Calculated properties

r2SCAN+rVV10 predicts that monoclinic C32H32N2O3 [No. 5] has a 2p orbital population per N atom (occupied states) of 3.6 and a DOS-weighted average of E − E_VBM over occupied N 2p states of -6.25 eV. r2SCAN+rVV10 shifted to the HSE06 gap gives trigonal RbK3Na2As2 [No. 156] a RI (long-wavelength limit) of 2.55, a high-frequency dielectric constant of 6.50, a refractive index n (λ = 589 nm) of 3.15, a Δn (long-wavelength limit) of 0.048, an optical anisotropy Δn (589 nm) of 0.035 and an energy at which direct absorption first reaches 1 per micrometre of 0.98 eV. r²SCAN gives Y3Mg3CuGaAl [P-6] a spectral extent of optical hyperbolicity of 0.00 eV and a mean interband ε″ (800–2500 nm) of 38. r²SCAN predicts that Ba2SrAu3 [P-3m1] has an imaginary part of the dielectric constant due to interband transitions at 0.5 eV of 37, an imaginary part of the dielectric constant due to interband transitions at 0.75 eV of 10, an imaginary part of the dielectric constant due to interband transitions at 1 eV of 7.9, an imaginary part of the dielectric constant due to interband transitions at 1.25 eV of 6.8, an imaginary part of the dielectric constant due to interband transitions at 1.5 eV of 6.4 and an imaginary part of the dielectric constant due to interband transitions at 2 eV of 6.3. r2SCAN shifted to the HSE06 gap predicts that K4RhIr3S8 [R-3m] has a refractive index perpendicular to the c axis at 589 nm of 3.43 and a refractive index along the c axis at 589 nm of 2.71. r²SCAN gives orthorhombic Hf4Ru3Cu [No. 47] a Vzz(Cu) of -0.86 ×10²¹ V/m², an EFG asymmetry (Cu) of 0.11, a magnitude of e²qQ/h at the Cu site of 4.57 MHz and a highest-frequency Cu NQR line of 2.29 MHz. r²SCAN predicts that tetragonal Fe6Ge2C [No. 123] has an average volume of iron atoms by Bader partitioning of 10.8 Å^3, an average volume of germanium atoms by Bader partitioning of 15.8 Å^3 and an average volume of carbon atoms by Bader partitioning of 8.9 Å^3. r²SCAN gives SrVO2(PO4) [P21/c] an average volume of strontium atoms by Bader partitioning of 17.2 Å^3, an average volume of vanadium atoms by Bader partitioning of 6.5 Å^3, an average volume of phosphorus atoms by Bader partitioning of 2.8 Å^3 and an average volume of oxygen atoms by Bader partitioning of 14.6 Å^3. r²SCAN predicts that orthorhombic DyNiC2 [No. 38] has a reflectivity at 450 nm of 33 %, a reflectivity at 550 nm of 39 %, a reflectivity at 633 nm of 45 % and a reflectivity at 650 nm of 45 %. r²SCAN gives tetragonal Hf3Fe2Zn [No. 123] a computed band gap of 0.00 eV. r2SCAN+rVV10 gives Cd(H2PO2)2 [C2/c] a V/N of 11.7 Å3/atom. Experiment gives it a volume of 12.05 Å³/atom (293 K, diffraction). r²SCAN predicts that orthorhombic CaAu10Sn [No. 47] has a plasma energy ħω_p of 4.72 eV, a r.m.s. Fermi speed of 6.93 ×10⁵ m/s, a figure of merit ρ0λ of 16.3 ×10⁻¹⁶ Ω m², a lowest plasma frequency ωp of 4.02 eV, a maximum plasma energy ħω_p of 5.62 eV and a ρ0λ along the best axis of 12.6 ×10⁻¹⁶ Ω m². r²SCAN gives SrNi2Si2N [I4/mmm] an average volume of strontium atoms by Bader partitioning of 16.6 Å^3, an average volume of nickel atoms by Bader partitioning of 15.0 Å^3, an average volume of silicon atoms by Bader partitioning of 12.1 Å^3 and an average volume of nitrogen atoms by Bader partitioning of 15.9 Å^3. r²SCAN gives Rb2HAsO4·2H2O [P21/c] a nearest-neighbour H–O distance of 0.99 Å, a nearest-neighbour As–O distance of 1.68 Å and a nearest-neighbour Rb–O distance of 2.81 Å. r2SCAN+rVV10 shifted to the HSE06 gap gives monoclinic Cs4V2S7 [No. 12] a RI (long-wavelength limit) of 2.28, a high-frequency dielectric constant of 5.21, a refractive index n (λ = 589 nm) of 3.02, a Δn (long-wavelength limit) of 0.058, an optical anisotropy Δn (589 nm) of 0.874 and an energy at which direct absorption first reaches 1 per micrometre of 2.08 eV. r2SCAN+rVV10 shifted to the HSE06 gap predicts that C14H15N5S2 [P-1] has a n (λ = 589 nm, E at 23° to a) of 1.74, a refractive index n at 41° from [010] (λ = 589 nm) of 1.96 and a refractive index n at 52° from [010] (λ = 589 nm) of 2.19.